DFT results

Q: What does DFT-PBEsol give for Al4GaAs4Sb (R3m)?
A: The hole eff. mass (directional harmonic avg.) is 0.189 m₀.

Q: What does DFT-PBE give for a neutral Ti vacancy in Ti6AgAu (Fm-3m) (32-atom cell) (remark: doubtful)?
A: The net μ_spin per cell is 7.628 μB.

Q: What does DFT-PBEsol give for the As_Sb^{0} defect in AlIn2As2Sb (P3m1) (calculated in a cell of 24 atoms)?
A: The avg. 1NN radial relaxation around the defect (+ outward, − inward) is -0.127 angstrom and the largest displacement of a host atom is 0.155 angstrom.

Task: estimate the DFT-PBEsol result for the CuIr(11-20) surface (P-6m2) (4.0 Å thick).
Answer: work function Φ 4.60 eV

Task: estimate the DFT-r2SCAN result for the CeB6(1 1 1) surface (Pm-3m) (7.1 Å thick) (remark: doubtful).
Answer: work function Φ 4.33 eV
Experiment gives it a work function of 3.44 eV (single crystal, (111) face, 300 K, field-emission retarding potential).

Task: estimate the DFT-r2SCAN result for a neutral Hf-on-Ta antisite in HfTa2C3 (I4/mmm) (30-atom cell, from the pure elements).
Answer: energy of formation -1.08 eV

Q: What does DFT-PBEsol give for ordered TiSi0.5Ge0.5 (P-6m2) (remark: doubtful)?
A: The density of states N(E) averaged over approximately EF ± 0.2 eV is 0.494 states/eV per atom.

Q: What does DFT-PBEsol give for the (111) surface of Sn (Fm-3m) (8.4 Å film)?
A: The work function Φ is 3.71 eV.
Experimentally, Sn (I41/amd) has a work function of 4.3 eV (clean surface).

Task: estimate the LAK result for YGaO3 (R-3c) (remark: doubtful).
Answer: hole eff. mass (directional harmonic avg.) 1.660 m₀

Q: What does SevenNet-0 (machine-learned potential) give for a neutral O vacancy in MgZn3O4 (I-42m) (under +2.4% of biaxial strain in the (001) plane, 32-atom cell, from the pure elements)?
A: The energy of formation is 5.03 eV.

Task: estimate the PBE+D3 result for InGa2N3 (Cmc21).
Answer: V/N 13.0 Å^3/atom

Task: estimate the DFT-r2SCAN result for a sheet of SnHfO3.
Answer: E_vac − E_VBM 5.82 eV